InS in I4/mcm, at 2 GPa by r2SCAN → cell volume per atom 24 Å³/atom; vs experiment: InS (Pnnm) at ambient pressure: volume = 23.29 Å³/atom (diffraction)
CaMgPt$_{6}$O$_{8}$ in #200 by MACE-MPA-0 (machine-learned potential) → cell volume per atom 12 Å³/atom
Ti$_{2}$ZrMoSi$_{4}$ in #6, +1.2% axial strain in the [100] direction by LDA → cell volume per atom 15 Å³/atom
MgSiPAs in #160 by rev-vdW-DF2 → cell volume per atom 23 Å³/atom
Ga$_{2}$NSb in #115 by r2SCAN+D4 → cell volume per atom 19 Å³/atom
NaCuZnO2 in I4mm, at 7.5 GPa by RPBE → cell volume per atom 12 Å³/atom
SnSSe in #8, under biaxial strain of +0.8% in the (001) plane by PBE+D3(BJ) → cell volume per atom 24 Å³/atom
HfWO$_{4}$ in #4 by PET-OMAD-S (machine-learned potential) → cell volume per atom 11 Å³/atom
InB$_{5}$N$_{3}$P$_{3}$ in #156 by rev-vdW-DF2 → cell volume per atom 10 Å³/atom
monoclinic lanthanum borate, -2% axial strain in the [001] direction by PBE+D3 → cell volume per atom 13 Å³/atom; vs experiment: unstrained LaBO3 (P21/m): volume = 12.86 Å³/atom (diffraction)
HfZr$_{2}$S$_{6}$ in #71 by PET-MAD-S 1.6 (machine-learned potential) (remark: doubtful: it relaxed to a cell whose proportions differ from the given one's by over 8%) → cell volume per atom 20 Å³/atom
Na$_{6}$AsPSe$_{8}$ in #81, under biaxial strain of -1.5% in the (001) plane by PBE → cell volume per atom 25 Å³/atom